Calculated properties

According to DFT-PBE, chalcopyrite-type LiPN2 (-1.5% (001) biaxial strain, out-of-plane dimension fixed) (remark: without LO-TO splitting) has a highest optical phonon frequency at Γ of 1032 cm-1.
At the DFT-PBEsol level, tetragonal LaC2 (+0.8% uniaxial deformation along [001]) (remark: without LO-TO splitting) shows a highest optical phonon frequency at Γ of 1647 cm-1.
According to DFT-PBEsol, Au4PF [P-43m] (remark: without LO-TO splitting) has a highest optical phonon frequency at Γ of 467 cm-1.
According to SevenNet-0 (machine-learned potential), Sc2Se2Te [I-4m2] (remark: without LO-TO splitting) has a highest optical phonon frequency at Γ of 269 cm-1.
At the DFT (r2SCAN) level, IrRu [P4/mmm] (remark: without LO-TO splitting) shows a highest optical phonon frequency at Γ of 174 cm-1.
At the PET-MAD-S 1.6 (machine-learned potential) level, tetragonal WO3 [P4/nmm] (+1% uniaxial deformation along [110]) (remark: without LO-TO splitting) shows a highest optical phonon frequency at Γ of 999 cm-1.
At the PET-OMAD-S+D3(BJ) (machine-learned potential) level, CuAu-ordered GaInSb2 (under biaxial strain of +2% in the (001) plane) (remark: without LO-TO splitting) shows a highest optical phonon frequency at Γ of 205 cm-1.
According to MACE-MPA-0 (machine-learned potential), CdZn3O4 [P-43m] (remark: without LO-TO splitting) has a highest optical phonon frequency at Γ of 489 cm-1.
According to DFT-PBE, 6H-ZnS (-4.5% [0001] uniaxial strain, lateral dimensions fixed) (remark: without LO-TO splitting) has a highest optical phonon frequency at Γ of 349 cm-1. Experimentally, unstrained ZnS (F-43m) has a highest zone-centre phonon of 277 cm⁻¹ (Raman scattering at room temperature).
According to DFT-PBEsol, BiPb2ScO6 [Fm-3m] (remark: without LO-TO splitting) has a highest optical phonon frequency at Γ of 754 cm-1.
At the PET-OMat-S+D3(BJ) (machine-learned potential) level, TlMgLaMoO6 [F-43m] (remark: without LO-TO splitting) shows a highest optical phonon frequency at Γ of 790 cm-1.
At the SevenNet-0+D3(BJ) (machine-learned potential) level, Zn3Cd2Mg2Se7 [R3m] (remark: without LO-TO splitting) shows a highest optical phonon frequency at Γ of 298 cm-1.
At the DFT-PBE level, TiMg4N4 [P-43m] (keeping the Mg4ZrN4 lattice) (remark: doubtful; without LO-TO splitting) shows a highest optical phonon frequency at Γ of 536 cm-1.
According to PET-OMat-S (machine-learned potential), HCrSe2 [Cmcm] (remark: without LO-TO splitting) has a highest optical phonon frequency at Γ of 930 cm-1.
At the PET-OMat-S (machine-learned potential) level, a two-dimensional crystal of Sc2SnTe4 (remark: without LO-TO splitting) shows a highest optical phonon frequency at Γ of 238 cm-1.
At the GFN1-xTB (tight binding) level, AlInPAs [R3m] (+4.5% shear deformation between [1-100] and [0001]) (remark: without LO-TO splitting) shows a highest optical phonon frequency at Γ of 382 cm-1.
According to PBE+D3(BJ), HfSSe [P3m1] (-4.5% [0001] uniaxial strain, lateral dimensions fixed) (remark: without LO-TO splitting) has a highest optical phonon frequency at Γ of 308 cm-1.
According to MACE-MPA-0 (machine-learned potential), In3P2As [Imm2] (remark: without LO-TO splitting) has a highest optical phonon frequency at Γ of 310 cm-1.
According to CHGNet 0.3.0+D3(BJ) (machine-learned potential), zinc-blende CdTe [F-43m] (+2% biaxial strain in the (111) plane) (remark: without LO-TO splitting) has a highest optical phonon frequency at Γ of 118 cm-1. Experiment gives unstrained CdTe (F-43m) a highest zone-centre phonon of 141 cm⁻¹ (Raman scattering).
At the DFT-PBEsol level, CeOS [F-43m] (remark: without LO-TO splitting) shows a highest optical phonon frequency at Γ of 325 cm-1.
According to DFT-PBE, halite (NaCl) (keeping the AgCl lattice) (remark: without LO-TO splitting) has a highest optical phonon frequency at Γ of 172 cm-1. In the lab, NaCl (Fm-3m) shows a highest zone-centre phonon of 164 cm⁻¹ (film, far-infrared transmission).
At the SevenNet-0 (machine-learned potential) level, BiAsO4 [I-4] (remark: without LO-TO splitting) shows a highest optical phonon frequency at Γ of 777 cm-1.
According to PBE+rVV10L, RhLi [P-6m2] (under biaxial strain of -3% in the (0001) plane) (remark: without LO-TO splitting) has a highest optical phonon frequency at Γ of 442 cm-1.
At the DFT-PBE level, SnSi7 [R3] (keeping the GeSi7 lattice) (remark: without LO-TO splitting) shows a highest optical phonon frequency at Γ of 487 cm-1.
At the SevenNet-l3i5 (machine-learned potential) level, MoZr2N3 [P-3m1] (remark: without LO-TO splitting) shows a highest optical phonon frequency at Γ of 449 cm-1.
At the MACE-MPA-0+D3(BJ) (machine-learned potential) level, GeTeO4 [Cmmm] (on the lattice of SnTeO4) (remark: without LO-TO splitting) shows a highest optical phonon frequency at Γ of 521 cm-1.
According to SevenNet-l3i5 (machine-learned potential), Mg6SeSTe4 [P3] (remark: without LO-TO splitting) has a highest optical phonon frequency at Γ of 305 cm-1.
At the MACE-MPA-0 (machine-learned potential) level, Sb2TlP3 [P-6m2] (remark: without LO-TO splitting) shows a highest optical phonon frequency at Γ of 289 cm-1.
At the PET-MAD-S 1.6 (machine-learned potential) level, Li2HgSn [F-43m] (remark: without LO-TO splitting) shows a highest optical phonon frequency at Γ of 278 cm-1.
According to DFT-PBE, cubic TiSrO3 (remark: without LO-TO splitting) has a highest optical phonon frequency at Γ of 509 cm-1. Measurements on it find a highest zone-centre phonon of 546 cm⁻¹ (cubic perovskite, earlier experimental reports).
At the DFT-PBEsol level, Mo2AlKO8 [P-3m1] (pressure: 1.5 GPa) (remark: without LO-TO splitting) shows a highest optical phonon frequency at Γ of 1008 cm-1. As measured, Mo2AlKO8 (P-3m1) at ambient pressure has a highest zone-centre phonon of 1003 cm⁻¹ (powder, 295 K, Raman spectroscopy).
According to MACE-MPA-0 (machine-learned potential), GaInP2 [P3m1] (keeping the InGaAs2 lattice) (remark: without LO-TO splitting) has a highest optical phonon frequency at Γ of 294 cm-1. As measured, unstrained GaInP2 (alloy, F-43m) has a highest zone-centre phonon of 372 cm⁻¹ (infrared transmission).